DFT results

Crystal; Symmetry; Case; measured; Theory; Remark; Result
Li4OBr2; I4/mmm; -1% biaxial strain in the (110) plane; -; revTPSS; -; calculated electronic band gap 5.03 eV
C15 Co₂Nb; -; -; volume 12.95 Å³/atom (diffraction); PET-MAD-S 1.6 (machine-learned potential); -; cell volume per atom 12.4 Å3/atom
Hf2V3Fe; R-3m; -; -; DFT-PBEsol; -; cell volume per atom 15.2 Å3/atom
L10 RhV; -; -; -; DFT-r2SCAN; -; formation energy -0.40 eV/atom
FeInSi2; Cmcm; -; -; SevenNet-0 (machine-learned potential); doubtful: it relaxed to a cell whose proportions differ from the given one's by over 8%; lowest zone-center optical phonon frequency (negative if imaginary) 42.35 cm-1
Pd₆FeMn₂; Fmmm; -; -; MACE-MPA-0 (machine-learned potential); not the ground state; lowest zone-center optical phonon frequency (negative if imaginary) 104.4 cm-1
ZrTi2Nb6; C2/m; -; -; DFT-PBEsol; without LO-TO splitting; highest optical phonon frequency at Γ 203 cm-1
TaTiCo6; Pmm2; +2% biaxial strain in the (001) plane; -; DFT-PBEsol; -; cell volume per atom 11.7 Å3/atom
CuAuS; Cmcm; -; -; DFT-r2SCAN; -; formation energy -0.16 eV/atom
UPdAs2; P4/nmm; -; -; optB88-vdW; -; magnetic moment per atom 0.31 Bohr magnetons per atom
In5AlSb3As3; P3m1; -; -; DFT-PBEsol; -; K_0 50 GPa
Ta3ReS6Se2; Imm2; +3% biaxial strain in the (010) plane; -; HISS; -; electronic density of states near the Fermi level (within about 0.4 eV) 0.292 states/eV per atom
Sn₄SSe₆Te; P3m1; under uniaxial strain of +4.5% in the [112̄0] direction; -; HSE06+D3(BJ); -; electronic density of states near the Fermi level (within about 0.4 eV) 0.087 states/eV per atom
PbZnP₂; Aem2; -; -; PET-OMat-S (machine-learned potential); -; "Hill shear modulus 29.58 GPa; E_VRH 75.18 GPa; Poisson's ratio (Voigt–Reuss–Hill average) 0.271; polycrystalline longitudinal sound velocity 4.084 km/s; transverse acoustic velocity v_T in polycrystalline form 2.290 km/s; Debye characteristic temperature from elastic data 260.8 K"
FeBiTe; P21/c; -; -; DFT-HSE06; -; formation energy 0.32 eV/atom
weberite-type NbLa₃O₇; Pnma; -2.4% (100) biaxial strain; -; DFT-PBEsol; doubtful; CBM effective mass 1.58 m_0